DFT results

Q: What does optB88-vdW give for TaSbBr in R3m (at 1 GPa)?
A: The D(E) averaged from about 0.2 eV below to about 0.2 eV above EF is 0.640 states/eV per atom.

Task: estimate the SCAN result for Ti4Hf3N7 in R-3m (4 GPa).
Answer: V/N 10.2 Å³/atom

Q: What does PET-OMat-S (machine-learned potential) give for MoNbTaC3 in Imm2 (remark: without LO-TO splitting)?
A: The top zone-centre optical mode is 655 1/cm.

Task: estimate the SCAN result for SnSi7 in P3m1 (+1.2% uniaxial strain along [0001]).
Answer: V/N 21.8 Å³/atom

Task: estimate the WC result for Pb2SSe in Amm2.
Answer: harmonic mean of the directional hole effective masses 0.215 m_0

Task: estimate the PBE+D3(BJ) result for ZrCl4 in P2/c (+2.4% uniaxial strain along [100], other dimensions held).
Answer: lowest ω_opt(Γ) (< 0 if imaginary) 36.73 1/cm, ⟨ε∞⟩ 3.287 and mean long-wavelength refractive index 1.813

As measured, unstrained YN (Fm-3m) has a smallest direct gap of 1.45 eV (powder, optical absorption edge).
Q: What does DFT (PBE) give for rock-salt YN in Fm-3m (+0.8% uniaxial strain along [110])?
A: The calculated minimum direct band gap is 0.598 eV.

Q: What does DFT (PBEsol) give for PdPtSi2 in P2_1/m (-2% isotropic strain within the (001) plane)?
A: The maximum distance from Si to its first-shell neighbors is 2.756 Å and the strain perpendicular to the (001) plane is 2.048 %.

Task: estimate the rVV10 result for CuSbS2 in R3m (8 GPa).
Answer: D(E) averaged from about 0.2 eV below to about 0.2 eV above EF 0.573 states/eV per atom and mean Fermi speed 4.985 10⁵ m/s

Q: What does DFT-LDA give for CuAgNaF4 in Pc?
A: The total magnetic moment per atom is 0.14 μ_B/atom.

Task: estimate the PET-OMAD-S (machine-learned potential) result for AlLiPI in R3m.
Answer: enthalpy of formation -0.17 eV/atom

In the lab, unstrained Si (4-layer polytype, P63/mmc) shows a band gap of 1.2 eV (optical transmission).
Q: What does hybrid DFT (HSE06) give for hexagonal diamond Si (under uniaxial strain of +2.4% in the [0001] direction)?
A: The calculated band gap Eg is 1.11 eV.

Task: estimate the DFT (r2SCAN) result for WRb2Cl6 in Fm-3m (2 GPa).
Answer: D(E) averaged from about 0.2 eV below to about 0.2 eV above EF 1.103 states/eV per atom

Q: What does DFT (PBEsol) give for Cu3O2Se in P-6m2?
A: The V/N is 13.4 Å³/atom.

Q: What does PBE+U give for Ni2SiO4 in Fd-3m (no spin) (remark: doubtful: it includes the strain energy of another functional's geometry)?
A: The energy with respect to the ferromagnetically initialized state is 2916 meV per Ni atom.

Q: What does DFT (PBEsol) give for ferroelectric NaNO2 ([010] axis strained by +1.6%, remaining dimensions unchanged)?
A: The lowest ω_opt(Γ) (< 0 if imaginary) is 122.7 1/cm.